Calculated properties

ScOI (P4/m) by DFT-HSE06 -> volume 33.6 Å³/atom
Ti8O15 (C2/m) by DFT-r2SCAN -> volume 11.4 Å³/atom; vs experiment: Ti8O15 (P-1): volume 10.51 Å³/atom (diffraction)